According to HSE06 hybrid DFT, TiRuTe (F-43m) has a calculated band gap of 1.67 eV.
At the HSE06 hybrid DFT level, VRbTeO₆ (Ima2, #46) shows a calculated band gap of 3.46 eV.
At the GGA-PBE level, BiPdCa (F4̄3m, #216) shows a calculated band gap of 0.00 eV.
According to r2SCAN meta-GGA, Na2Cd11 (Pm-3) has a calculated band gap of 0.00 eV.
According to HSE06 hybrid DFT, K₄Br₃Cl (Pm3̄m, #221) has a calculated band gap of 5.86 eV.
At the HSE06 hybrid DFT level, MgLaSbO (P4/nmm, #129) shows a calculated band gap of 1.43 eV.
According to r²SCAN+D4, platinum diiodide (Pnnm, #58) has a calculated band gap of 0.91 eV.
According to r²SCAN+rVV10, IrSrH₇ (P2₁2₁2₁, #19) has a calculated band gap of 3.52 eV.
According to HSE06 hybrid DFT, BaRbP (F4̄3m, #216) has a calculated band gap of 1.62 eV.
At the HSE06 hybrid DFT level, InGeTe₃ (R3̄, #148) shows a calculated band gap of 1.00 eV.
At the r²SCAN+rVV10 level, PtP₂H₂ (P3̄m1, #164) shows a calculated band gap of 0.74 eV.
According to HSE06 hybrid DFT, CuPt-ordered GaInAs₂ has a calculated band gap of 0.41 eV. When Ga0.5In0.5As (alloy, F-43m) is measured, the band gap is 0.72 eV (polycrystal, 300 K, direct, n = 5e16 to 2.5e18 cm-3, photoconductivity).
According to r2SCAN meta-GGA, Li3NiMoO5 (P-1) has a calculated band gap of 0.85 eV.
According to HSE06 hybrid DFT, indium oxyhydroxide (Pmn2₁, #31) has a calculated band gap of 3.53 eV. Experiment gives it an optical gap of 3.7 eV (at an unstated temperature, by diffuse reflectance, on a powder).
According to HSE06 hybrid DFT, SnHg₂Br₆ (P1̄, #2) has a calculated band gap of 2.27 eV.
According to HSE06 hybrid DFT, GeSeS (Cc, #9) has a calculated band gap of 3.14 eV.
According to HSE06 hybrid DFT, InGeSe (R3̄m, #166) has a calculated band gap of 0.75 eV.
At the HSE06 hybrid DFT level, HgK₄As₂ (R3̄m, #166) shows a calculated band gap of 1.36 eV.
At the HSE06 hybrid DFT level, KBi(IO3)4 (Pnc2) shows a calculated band gap of 3.99 eV.
At the HSE06 hybrid DFT level, Ba2YCl7 (P21/c) shows a calculated band gap of 6.15 eV.
According to HSE06 hybrid DFT, SnRbF₃ (P2₁/m, #11) has a calculated band gap of 4.61 eV.
At the HSE06 hybrid DFT level, GaRaSiH (P6₃mc, #186) shows a calculated band gap of 0.77 eV.
According to r²SCAN+rVV10, KLiF2 (Pbca) has a calculated band gap of 7.47 eV.
According to G0W0 with spin-orbit coupling, Nb₃Na₄SbO₁₂ (R3̄, #148) has a calculated band gap of 4.25 eV.
At the DD-RSH-CAM with spin-orbit coupling level, defect chalcopyrite Al₂CdTe₄ shows a calculated band gap of 2.61 eV.
At the r²SCAN+rVV10 level, sodium orthotantalate (P2/c, #13) shows a calculated band gap of 5.20 eV.
According to GW (G0W0 from r²SCAN), KNN (Cm, #8) has a calculated band gap of 3.50 eV.
At the r2SCAN meta-GGA level, WBa₂O₅ (C2/m, #12) (treated as non-magnetic) shows a calculated band gap of 2.98 eV. Measurements on WBa2O5 (Pnma) find a band gap of 3.9 eV (powder, UV-vis diffuse reflectance).
According to r2SCAN meta-GGA, ScLiSe₂ (Pmmn, #59) has a calculated band gap of 1.46 eV.
At the G0W0 with spin-orbit coupling level, Zn₂Ba₃As₂O₂ (R3̄m, #166) shows a calculated band gap of 1.05 eV.
According to HSE06 hybrid DFT, MgDy₄O₄Cl₆ (R3̄m, #166) (remark: 4f levels left out) has a calculated band gap of 5.76 eV.
According to HSE06 hybrid DFT, Li₂GeTeO₆ (R3, #146) has a calculated band gap of 3.86 eV. As measured, it has a band gap of 4.65 eV (powder, diffuse reflectance).